Computed values

In2GeSiO7 (Cm, No. 8), +2% uniaxial deformation along [010]
functional: GGA-PBEsol
computed energy band gap: 2.4 eV

Ga2AsSb (P3m1)
functional: PBEsol0
remark: doubtful: the run may have ended in a false, metastable or unconverged electronic or spin state
computed energy band gap: 0.0 eV
experimental value: GaAs0.5Sb0.5 (alloy, F-43m): band gap = 0.81 eV

6H-ZnS
functional: r2SCAN0
computed energy band gap: 4.3 eV
experimental value: band gap = 3.84 eV (6H)

NbInSr2O6 (Fm-3m, No. 225), lattice fixed to that of Sr2InVO6
functional: PBE0
computed energy band gap: 6.4 eV

rutile CuF2 (P42/mnm, No. 136)
functional: r2SCAN+D3(BJ)-ATM
computed energy band gap: 0.0 eV

ReTiS3Se (P3m1, No. 156), at 1.5 GPa
functional: rev-vdW-DF2
computed energy band gap: 0.0 eV

TaTiN2 (Imm2), +3% biaxial strain in the (010) plane, other dimensions held
functional: GGA-PBEsol
computed energy band gap: 0.0 eV

ZrSnGeSi3N8 (R3m), +2.4% uniaxial strain along [0001]
functional: GLLB-SC
computed energy band gap: 1.9 eV

W3MoO12 (P4), +1% uniaxial strain along [001]
functional: PBE0@PBE
computed energy band gap: 3.0 eV

L12 NiFe3, -3.6% (111) biaxial strain
functional: GGA-PBE
computed energy band gap: 0.0 eV

GaInPAs (R3m, No. 160), +0.5% (0001) biaxial strain
functional: HSE06@PBE
computed energy band gap: 0.6 eV

ZnO (R-3m, No. 166), lattice fixed to that of NiO
functional: r2SCANh
computed energy band gap: 3.1 eV
experimental value: unstrained ZnO (phase not stated): band gap = 3.37 eV (direct, bulk, approximate)

CsBe2BO3F2 (R32)
functional: GLLB-SC
computed energy band gap: 10.7 eV
experimental value: optical gap = 8.23 eV (UV absorption edge)

GaIn2AsSb2 (Pmn21, No. 31)
functional: r²SCAN
computed energy band gap: 0.0 eV

TiCaLiH6 (F-43m, No. 216)
functional: r²SCAN
computed energy band gap: 0.0 eV

Mo2Nb2S5Se3, isolated sheet, in-plane εxx = εyy = +2%
functional: r2SCAN+rVV10
computed energy band gap: 0.0 eV

zinc-blende AlP (F-43m, No. 216)
functional: LAK
computed energy band gap: 2.4 eV
experimental value: band gap = 2.42 eV (zincblende, 300 K, indirect)

NbLiSe3 (R3c, No. 161)
functional: HSE06@PBE
computed energy band gap: 1.1 eV

CrTaO4 (I41md)
functional: HSE
computed energy band gap: 3.7 eV
experimental value: CrTaO4 (alloy, P42/mnm): band gap = 2.82 eV (UV-vis diffuse reflectance)

Zn2SnGeO6 (R3)
functional: HSE06@PBE
computed energy band gap: 3.2 eV

Cr2CN (R-3m, No. 166), ferromagnetic order
functional: AM05
computed energy band gap: 0.0 eV

WMo3S2Te6 (Imm2), -1.5% uniaxial strain along [100]
functional: rev-vdW-DF2
computed energy band gap: 0.3 eV

wurtzite MgS (P63mc, No. 186), input geometry: Cmc2_1, No. 36
functional: B3LYP
computed energy band gap: 5.0 eV

TiFe2BaO6 (P4/mmm, No. 123), lattice fixed to that of BaFe2ZrO6
functional: PW91
computed energy band gap: 0.0 eV